{"formula": "LiBa4Ta3O12", "sg": "P63mc", "xc": "HSEsol", "a-axis lattice constant [angstrom]": 5.739, "lattice parameter c [angstrom]": 18.957, "observed": "a = 5.802, c = 19.085 Å (8H perovskite)"}
{"formula": "inverse spinel Fe2NiO4", "sg": "#74", "xc": "r2SCAN+D4", "a-axis lattice constant [angstrom]": 5.941, "b lattice parameter [angstrom]": 5.868, "lattice parameter c [angstrom]": 8.280}
{"formula": "K3CdB5O10", "sg": "P21/c", "xc": "r2SCAN", "a-axis lattice constant [angstrom]": 7.572, "b lattice parameter [angstrom]": 19.115, "lattice parameter c [angstrom]": 8.327, "crystallographic angle β [degrees]": 120.09}
{"formula": "cristobalite-like BPO4", "xc": "MS2", "a-axis lattice constant [angstrom]": 4.347, "lattice parameter c [angstrom]": 6.625, "observed": "a = 4.334 Å (high-cristobalite type)"}
{"formula": "ZrCuRbSe3", "sg": "#63", "xc": "rVV10", "a-axis lattice constant [angstrom]": 3.955, "b lattice parameter [angstrom]": 15.162, "lattice parameter c [angstrom]": 10.329, "observed": "a = 3.895 Å (single crystal, 293 K, single-crystal X-ray diffraction, on the paper's own axes)"}
{"formula": "ThCr2Si2-type Pd2BaAs2", "xc": "r2SCAN+D3", "a-axis lattice constant [angstrom]": 4.481, "lattice parameter c [angstrom]": 10.362, "observed": "a = 4.489, c = 10.322 Å (ThCr2Si2-type tetragonal, single crystal, 300 K, powder X-ray diffraction)"}
{"formula": "AlZrNi2", "sg": "#225", "xc": "MS2", "a-axis lattice constant [angstrom]": 6.076, "observed": "a = 6.123 Å (Cu2MnAl type)"}
{"formula": "Bi3O4Cl", "sg": "#15", "xc": "r2SCAN", "a-axis lattice constant [angstrom]": 19.452, "b lattice parameter [angstrom]": 5.692, "lattice parameter c [angstrom]": 5.730, "crystallographic angle β [degrees]": 105.69}
{"formula": "CrOCl", "sg": "#59", "xc": "rev-vdW-DF2", "a-axis lattice constant [angstrom]": 3.166, "b lattice parameter [angstrom]": 3.859, "lattice parameter c [angstrom]": 7.745, "observed": "a = 3.179 Å (on the paper's own axes)"}
{"formula": "spinel MnFe2O4", "sg": "Fd-3m", "xc": "HSEsol", "a-axis lattice constant [angstrom]": 8.431, "observed": "a = 8.5 Å"}
{"formula": "mcconnellite (CrCuO2)", "xc": "r2SCANh", "a-axis lattice constant [angstrom]": 2.964, "lattice parameter c [angstrom]": 17.059, "observed": "a = 2.98, c = 17.1 Å (F5_1)"}
{"formula": "wurtzite ZnS", "sg": "P63mc", "xc": "PBE0", "a-axis lattice constant [angstrom]": 3.831, "lattice parameter c [angstrom]": 6.271, "observed": "a = 3.811, c = 6.234 Å (wurtzite, 300 K)"}
{"formula": "Na2Be4B4O11", "sg": "#1", "xc": "r2SCAN+D3", "a-axis lattice constant [angstrom]": 8.817, "b lattice parameter [angstrom]": 12.634, "lattice parameter c [angstrom]": 15.184, "angle between the b and c axes [degrees]": 90.00, "crystallographic angle β [degrees]": 89.99, "lattice angle γ [degrees]": 69.48}
{"formula": "CdGeP2 chalcopyrite", "xc": "rVV10", "a-axis lattice constant [angstrom]": 5.832, "lattice parameter c [angstrom]": 11.022, "observed": "a = 5.741, c = 10.775 Å"}
{"formula": "PtGd", "sg": "#62", "xc": "HSE06", "a-axis lattice constant [angstrom]": 7.122, "b lattice parameter [angstrom]": 4.562, "lattice parameter c [angstrom]": 5.600, "observed": "a = 7.088, b = 4.499, c = 5.591 Å (polycrystal, diffraction, on the paper's own axes)"}
{"formula": "claudetite (As2O3)", "sg": "P21/c", "xc": "LAK", "a-axis lattice constant [angstrom]": 4.627, "b lattice parameter [angstrom]": 13.207, "lattice parameter c [angstrom]": 6.864, "crystallographic angle β [degrees]": 128.09, "observed": "a = 4.546, b = 13.001 Å (X-ray diffraction, on the paper's own axes)"}
{"formula": "Yb3K6P5S20", "sg": "#15", "xc": "r2SCAN+D4", "a-axis lattice constant [angstrom]": 27.134, "b lattice parameter [angstrom]": 12.579, "lattice parameter c [angstrom]": 25.234, "crystallographic angle β [degrees]": 118.23}
{"formula": "BiRbGeS4", "sg": "#14", "xc": "revPBE", "a-axis lattice constant [angstrom]": 6.913, "b lattice parameter [angstrom]": 7.360, "lattice parameter c [angstrom]": 18.779, "crystallographic angle β [degrees]": 107.08}
{"formula": "YSi2", "sg": "#191", "xc": "vdW-DF2", "a-axis lattice constant [angstrom]": 4.191, "lattice parameter c [angstrom]": 4.061, "observed": "a = 3.83, c = 4.14 Å (diffraction)"}
{"formula": "cubic Tl2O3", "xc": "PBEsol", "a-axis lattice constant [angstrom]": 10.600, "observed": "a = 10.59 Å (D5_3 (bixbyite type), diffraction)"}
{"formula": "gamma-CuBr", "sg": "#216", "xc": "BEEF-vdW", "a-axis lattice constant [angstrom]": 5.810, "observed": "a = 5.691 Å (zincblende)"}
{"formula": "In4P6S18", "sg": "#14", "xc": "PBE", "a-axis lattice constant [angstrom]": 7.770, "b lattice parameter [angstrom]": 10.695, "lattice parameter c [angstrom]": 18.564, "crystallographic angle β [degrees]": 105.37}
{"formula": "Ti3GeC2", "sg": "P63/mmc", "xc": "revPBE", "a-axis lattice constant [angstrom]": 3.111, "lattice parameter c [angstrom]": 17.997, "observed": "a = 3.07, c = 17.76 Å"}
{"formula": "MgCaSi", "sg": "#62", "xc": "r2SCAN+D3", "a-axis lattice constant [angstrom]": 7.418, "b lattice parameter [angstrom]": 4.401, "lattice parameter c [angstrom]": 8.205, "observed": "a = 7.475, b = 4.427, c = 8.315 Å (296 K, diffraction, on the paper's own axes)"}
{"formula": "Na2IrO3", "sg": "C2/m", "xc": "vdW-DF3-opt2", "a-axis lattice constant [angstrom]": 5.484, "b lattice parameter [angstrom]": 9.461, "lattice parameter c [angstrom]": 5.556, "crystallographic angle β [degrees]": 109.54, "observed": "a = 5.427, b = 9.395, c = 5.614 Å (monoclinic honeycomb, single crystal, x-ray diffraction, on the paper's own axes)"}
{"formula": "cubic Rb2TeI6", "xc": "vdW-DF3-opt2", "a-axis lattice constant [angstrom]": 11.526}
{"formula": "CuV2S4", "sg": "Fd-3m", "xc": "BLYP", "a-axis lattice constant [angstrom]": 10.048, "observed": "a = 9.804 Å (spinel)"}
{"formula": "blue gold (In2Au)", "xc": "HSEsol", "a-axis lattice constant [angstrom]": 6.499, "observed": "a = 6.51 Å (CaF2 type)"}
{"formula": "CuInTe2", "sg": "I-42d", "xc": "B3LYP", "a-axis lattice constant [angstrom]": 6.368, "lattice parameter c [angstrom]": 12.767, "observed": "a = 6.179, c = 12.36 Å (tetragonal)"}
{"formula": "C15 Pt2Ho", "xc": "PBE+D3", "a-axis lattice constant [angstrom]": 7.590, "observed": "a = 7.591 Å (powder X-ray diffraction)"}
{"formula": "Nb5Ge3", "sg": "#140", "xc": "revPBE", "a-axis lattice constant [angstrom]": 10.257, "lattice parameter c [angstrom]": 5.186, "observed": "a = 10.148, c = 5.152 Å (α, Mo5Si3 type)"}
{"formula": "α-AlH3", "xc": "r2SCAN", "a-axis lattice constant [angstrom]": 4.425, "lattice parameter c [angstrom]": 11.748, "observed": "a = 4.449, c = 11.804 Å (α)"}